When KTl2TaO4 (space group Cm) (-1.5% biaxial strain in the (001) plane) is calculated with SevenNet-0 (machine-learned potential), the average volume per atom is 21.8 Å³ per atom.
When CaIrAl3 (space group I4mm) is calculated with GGA-PBEsol, the average volume per atom is 19.3 Å³ per atom.
We ran r²SCAN on zinc-blende gallium monoarsenide (space group F-43m) and found that its average volume per atom is 22.7 Å³ per atom. In experiments on it, the volume is 22.59 Å³/atom (diffraction).
We ran r²SCAN on HfNbInAl (space group P4mm) and found that its average volume per atom is 19.0 Å³ per atom.
When HfFe5 (space group F-43m) is calculated with HSE, the average volume per atom is 13.9 Å³ per atom.
We ran SevenNet-l3i5 (machine-learned potential) on copper selenophosphate (space group P-43m) ((001)-plane biaxial strain: +0.5%) and found that its average volume per atom is 21.1 Å³ per atom. Experiment gives unstrained Cu3PSe4 (Pmn21) a volume of 20.39 Å³/atom (diffraction).
When YPdCu2 (space group Fm-3m) is calculated with PET-OMAD-S (machine-learned potential), the average volume per atom is 16.0 Å³ per atom.
When GeAs4STe6 (space group P-3m1) is calculated with rVV10, the average volume per atom is 28.1 Å³ per atom.
We ran LDA on Na4AuIBrCl (space group P2/m) (+1.6% [001] uniaxial strain) and found that its average volume per atom is 24.7 Å³ per atom.
We ran HSE12s+SOC on CrB-type scandium monosilicide (space group Cmcm) and found that its average volume per atom is 18.0 Å³ per atom.
We ran HSE on potassium hexafluoroplatinate (space group Fm-3m) and found that its average volume per atom is 16.6 Å³ per atom. Experiment gives K2PtF6 (P-3m1) a volume of 14.81 Å³/atom (diffraction).
When Cs2LuAgBr6 (space group Fm-3m) is calculated with GGA-PBEsol, the average volume per atom is 33.4 Å³ per atom.
We ran SevenNet-l3i5+D3(BJ) (machine-learned potential) on HgIn4As4Se (space group R3m) and found that its average volume per atom is 28.8 Å³ per atom.
We ran PET-OMat-S+D3(BJ) (machine-learned potential) on Zn2Cd2Se2TeS (space group P1) and found that its average volume per atom is 25.9 Å³ per atom.
We ran HSE on WRu2Ni (space group P4/mmm) and found that its average volume per atom is 13.1 Å³ per atom.
We ran r²SCAN on GaAlAs2 (space group Pmc2_1) and found that its average volume per atom is 22.8 Å³ per atom.
We ran PET-OMat-S (machine-learned potential) on Ta2NbW3 (space group P4/mmm) and found that its average volume per atom is 17.1 Å³ per atom.
We ran GGA-PBEsol on titanium monosulphide (space group P-6m2) and found that its average volume per atom is 14.3 Å³ per atom. Measurements on TiS (R-3m) find a volume of 14.86 Å³/atom (diffraction).
We ran HISS on L21 TiCu2Al (+3% [110] uniaxial strain) and found that its average volume per atom is 13.6 Å³ per atom. In the lab, unstrained TiCu2Al (Fm-3m) shows a volume of 13.66 Å³/atom (diffraction).
When Pt3Zn (space group I4/mmm) is calculated with GGA-PBEsol, the average volume per atom is 14.6 Å³ per atom. Experiment gives Pt3Zn (Pm-3m) a volume of 14.75 Å³/atom (diffraction).
We ran LAK on Pd3CuGa2 (space group P4/mmm) and found that its average volume per atom is 14.9 Å³ per atom.
When Mg3Hg2O5 (space group I4/mmm) is calculated with GGA-PBEsol, the average volume per atom is 11.8 Å³ per atom.
We ran r²SCAN+SOC on WPd2Ag (space group P4/mmm) and found that its average volume per atom is 15.5 Å³ per atom.
When CsCl-type RhIn (space group Pm-3m) is calculated with HSE03, the average volume per atom is 16.4 Å³ per atom. In the lab, RhIn (Pm-3m) shows a volume of 16.32 Å³/atom (diffraction).